According to GGA-PBEsol, PbSe5Sr4 [I4/m, No. 87] has a hole effective mass (harmonic mean over directions) of 0.360 mₑ, a Hill-averaged shear modulus GH of 28.01 GPa, an E_VRH of 70.10 GPa, a c11 of 100.7 GPa and a c12 of 25.05 GPa.

According to PET-OMat-S (machine-learned potential), La8PdSn2 [C2/m, No. 12] has a formation enthalpy of -0.5 eV/atom.

At the rev-vdW-DF2 level, MgLaRhSi2 [F222] shows an average DOS within approximately ±0.4 eV of the Fermi level of 0.494 states/eV per atom.

According to GGA-PBEsol, the Sc_Hf defect in HfMgPdZr [P4mm, No. 99] (1 of 8 replaced) has an average DOS within approximately ±0.4 eV of the Fermi level of 0.595 states/eV per atom.

At the BEEF-vdW level, C6HfNb3Ta2 [P3m1, No. 156] shows an average DOS within approximately ±0.4 eV of the Fermi level of 0.329 states/eV per atom.

At the r²SCAN level, the Ga_Fe defect in Fe2OS2Sr [Pmmn, No. 59] (12.5% Ga-doped) (remark: not the ground state) shows an electron spin polarization in an energy window around EF of -99.80 %, a total magnetic moment per cell of 27 μ_B and a maximum spin magnetic moment on a single atom of 3.280 μ_B.

According to r²SCAN, the (3 1 1) surface plane of L12-ordered CrPt3 (4.7 Å thick film) has a net magnetization of 0.7 μB per atom.

At the r²SCAN level, GeNi9Pb2 [P-3m1, No. 164] shows a ΔE_mix vs. Pm-3m Ni3Ge and Pm-3m Ni3Pb of 26.49 meV/atom.

According to r²SCAN, RbS2Sc [R3m, No. 160] has a V/N of 24 Å^3/atom. Measurements on RbS2Sc (R-3m) find a volume of 23.98 Å³/atom (293 K, diffraction).

According to optB88-vdW, YScPt2 [Fm-3m] (remark: doubtful: it includes the strain energy of another functional's geometry) has a formation enthalpy of -1.3 eV/atom.

According to GGA-PBEsol, the V_P^{0} defect in Ir5PZr [P4/mmm, No. 123] (relative to the pure elements, supercell of 28 atoms) has a ΔEf of 5.1 eV.

At the SCAN+rVV10 level, the Bi_Si defect (next to 3 Ge, 2 Si and 5 W) in Ge3Si5W4 [Amm2, No. 38] (1 of 15 replaced) shows an average DOS within approximately ±0.4 eV of the Fermi level of 0.167 states/eV per atom.

At the HSE level, Ir3Ti2Zr3 [P63/mcm, No. 193] shows a bulk modulus of 182 GPa.

At the HSE level, Co substituting for Hf in HfO2 [P42/nmc] (6.25% Co) shows a calculated largest eigenvalue gap in the neighborhood of the Fermi level of 2.493 eV, a calculated energy separation between the highest filled and lowest empty states of 2.493 eV, a total magnetic moment per cell of 5 μ_B and a maximum spin magnetic moment on a single atom of 3.283 μ_B. As measured, undoped HfO2 (monoclinic, P21/c) has a band gap of 5.7 eV.

According to optB88-vdW, the Rb_i^{0} defect in Mn3Rb2Se4 [Ibam, No. 72] (relative to the pure elements, supercell of 36 atoms) (remark: not the ground state; doubtful: it includes the strain energy of another functional's geometry) has a ΔEf of 0.4 eV.

At the HSE level, the Ni_Pt^{0} defect (5-fold site) in Ca2Ge4NiPt3 [P-4m2, No. 115] (30-site supercell) shows an average DOS within approximately ±0.4 eV of the Fermi level of 0.376 states/eV per atom.

At the DFT-LDA level, the Hg_In^{0} defect in Hg2InRbTe4 [I222, No. 23] (32-site supercell) (remark: doubtful: the moment doesn't fit the electron count, so bands are partly filled on this k-mesh) shows a calculated largest eigenvalue gap in the neighborhood of the Fermi level of 0.979 eV and a calculated energy separation between the highest filled and lowest empty states of 0.000 eV.

According to HISS, the (010) surface of CoCu2Al4 [Cm] (4.1 Å film) (remark: doubtful) has an electron spin polarization in an energy window around EF of 26.54 %.

According to HSE, the (0001) surface plane of IrPt3Sb8 [R-3, No. 148] (3.7 Å thick film) (remark: doubtful: it includes the strain energy of another functional's geometry) has an E_surf of 0.7 J/m².

According to r²SCAN, the Ir_Ni^{0} defect (5-fold site) in Ge4IrLa2Ni3 [P4mm, No. 99] (relative to the pure elements, supercell of 30 atoms) has a ΔEf of -0.3 eV.

According to r2SCAN+D3(BJ)-ATM, CuSiY [P63/mmc, No. 194] has an average DOS within approximately ±0.4 eV of the Fermi level of 0.403 states/eV per atom.

According to PET-OMAD-S (machine-learned potential), ScHfAg4 [P4/mmm] has a lowest optical-branch frequency at the BZ center (negative for an imaginary mode) of 85.64 cm⁻¹.

According to SOGGA, Ir substituting for Fe in Sr3RuFe2O9 [P-3m1] (1 in 6) has an average DOS within approximately ±0.4 eV of the Fermi level of 0.432 states/eV per atom, an electron spin polarization in an energy window around EF of 16.26 %, a total magnetic moment per cell of 26.61 μ_B and a maximum spin magnetic moment on a single atom of 3.326 μ_B.

According to GGA-PBEsol, Ag2Pt4S5Se [Cm, No. 8] has a formation enthalpy of -0.3 eV/atom.